| formula | symmetry | system | functional | remark | result | experiment |
|---|---|---|---|---|---|---|
| GaAlO3 | R3c | -1% uniaxial strain along [0001] | SevenNet-l3i5 (machine-learned potential) | - | lowest optical-branch frequency at the BZ center (negative for an imaginary mode) 174.2 cm⁻¹ | - |
| ordered Ga0.5Al0.5P | R3m | - | PET-MAD-S 1.6+D3(BJ) (machine-learned potential) | - | lowest optical-branch frequency at the BZ center (negative for an imaginary mode) 92.95 cm⁻¹ | - |
| In2SSe2 | P-3m1 | - | PBE+D3(BJ) | - | lowest optical-branch frequency at the BZ center (negative for an imaginary mode) -115.6 cm⁻¹ | - |
| ordered Sn0.75Si0.25O2 | C2 | - | SevenNet-l3i5 (machine-learned potential) | - | lowest optical-branch frequency at the BZ center (negative for an imaginary mode) 64.26 cm⁻¹ | - |
| BiSbSe2Te | R3m | - | DFT-LDA | - | lowest optical-branch frequency at the BZ center (negative for an imaginary mode) 49.05 cm⁻¹ | - |
| ordered Hf0.5Zr0.5B | P4/mmm | - | GGA-PBE | - | lowest optical-branch frequency at the BZ center (negative for an imaginary mode) 140.9 cm⁻¹ | - |
| 1T-nickel ditelluride | P-3m1 | [0001] axis strained uniaxially by -3% | DFT-LDA | - | lowest optical-branch frequency at the BZ center (negative for an imaginary mode) 87.10 cm⁻¹ | - |
| CsBa2AsBr2 | P-6m2 | - | GGA-PBE | - | lowest optical-branch frequency at the BZ center (negative for an imaginary mode) 28.23 cm⁻¹ | - |
| w-boron nitride | P6_3mc | uniaxial [0001] strain of +2%, laterally clamped | GGA-PBEsol | - | lowest optical-branch frequency at the BZ center (negative for an imaginary mode) 465.4 cm⁻¹; average ε_∞ 4.679 | unstrained BN (F-43m): electronic permittivity 4.5 |
| Nb2Se5 | Pmm2 | - | MACE-MPA-0 (machine-learned potential) | - | lowest optical-branch frequency at the BZ center (negative for an imaginary mode) -57.41 cm⁻¹ | - |
| Mg2STe | R3m | - | MACE-MPA-0 (machine-learned potential) | - | lowest optical-branch frequency at the BZ center (negative for an imaginary mode) 62.49 cm⁻¹ | - |
| TaMo2 | P-3m1 | - | EAM (force field) | - | lowest optical-branch frequency at the BZ center (negative for an imaginary mode) 124.5 cm⁻¹ | - |
| ZnTe (zinc telluride) | P6_422 | +2.25% biaxial strain parallel to (0001), zero out-of-plane strain | GGA-PBEsol | - | lowest optical-branch frequency at the BZ center (negative for an imaginary mode) 50.53 cm⁻¹ | - |
| La2ScTiO6 | P4/mmm | - | MACE-MPA-0 (machine-learned potential) | - | lowest optical-branch frequency at the BZ center (negative for an imaginary mode) -114.0 cm⁻¹ | - |
| BiVO4 | Cmmm | - | PET-MAD-S 1.6 (machine-learned potential) | - | lowest optical-branch frequency at the BZ center (negative for an imaginary mode) -434.2 cm⁻¹ | - |
| B3Al5N8 | Pm | - | SevenNet-0 (machine-learned potential) | - | lowest optical-branch frequency at the BZ center (negative for an imaginary mode) 139.6 cm⁻¹ | - |
| SrAl2ZrO6 | R32 | - | PET-OMat-S (machine-learned potential) | - | lowest optical-branch frequency at the BZ center (negative for an imaginary mode) -228.2 cm⁻¹ | - |
| HfTiS4 | P-3m1 | -1.2% uniaxial strain along [0001] | PET-MAD-S 1.6+D3(BJ) (machine-learned potential) | - | lowest optical-branch frequency at the BZ center (negative for an imaginary mode) 34.17 cm⁻¹ | - |
| CaMg2Sb2 | P-3m1 | +1.5% biaxial strain parallel to (0001) | GGA-PBEsol | - | lowest optical-branch frequency at the BZ center (negative for an imaginary mode) 75.76 cm⁻¹ | - |
| Ta2Nb5N7 | C2/m | - | MACE-MPA-0 (machine-learned potential) | - | lowest optical-branch frequency at the BZ center (negative for an imaginary mode) -79.57 cm⁻¹ | - |
| Rb4PtPdC4 | P-3m1 | -3% biaxial strain parallel to (0001) | PET-MAD-S 1.6 (machine-learned potential) | - | lowest optical-branch frequency at the BZ center (negative for an imaginary mode) 46.25 cm⁻¹ | - |
| ZrGeSi2O8 | C2 | - | SevenNet-0 (machine-learned potential) | - | lowest optical-branch frequency at the BZ center (negative for an imaginary mode) 33.21 cm⁻¹ | - |
| CaOsS3 | Pm-3m | - | MACE-MPA-0 (machine-learned potential) | - | lowest optical-branch frequency at the BZ center (negative for an imaginary mode) -204.8 cm⁻¹ | - |
| wurtzite cadmium(II) selenide | P6_3mc | - | GGA-PBEsol | - | lowest optical-branch frequency at the BZ center (negative for an imaginary mode) 33.04 cm⁻¹ | - |
| zinc-blende GaAs | F-43m | +2% biaxial strain in the (001) plane | GFN1-xTB (tight binding) | - | lowest optical-branch frequency at the BZ center (negative for an imaginary mode) 204.5 cm⁻¹ | - |
| Tl2CdGeTe4 | I-42m | +2% uniaxial strain along [001] | GGA-PBE | - | lowest optical-branch frequency at the BZ center (negative for an imaginary mode) 20.02 cm⁻¹ | - |
| ordered Sc0.5In0.5N | P4/mmm | at a pressure of 3 GPa | SevenNet-0 (machine-learned potential) | - | lowest optical-branch frequency at the BZ center (negative for an imaginary mode) 153.2 cm⁻¹ | - |
| CoPtNi2Si4 | Pm | - | PET-OMat-S (machine-learned potential) | - | lowest optical-branch frequency at the BZ center (negative for an imaginary mode) 108.5 cm⁻¹ | - |
| 1T-HfSe2 | P-3m1 | - | PET-MAD-S 1.6+D3(BJ) (machine-learned potential) | - | lowest optical-branch frequency at the BZ center (negative for an imaginary mode) 109.9 cm⁻¹ | - |
| Sb2Se2Te | R3m | -2% biaxial strain parallel to (0001) | PET-OMat-S+D3(BJ) (machine-learned potential) | - | lowest optical-branch frequency at the BZ center (negative for an imaginary mode) 48.30 cm⁻¹ | - |
| CdZnSe2 | P3m1 | on the lattice of CdZnS2 | GGA-PBE | - | lowest optical-branch frequency at the BZ center (negative for an imaginary mode) 19.01 cm⁻¹ | - |
| GeVCSn | Pmm2 | - | MACE-MPA-0 (machine-learned potential) | doubtful: it relaxed to a cell whose proportions differ from the given one's by over 8% | lowest optical-branch frequency at the BZ center (negative for an imaginary mode) 36.57 cm⁻¹ | - |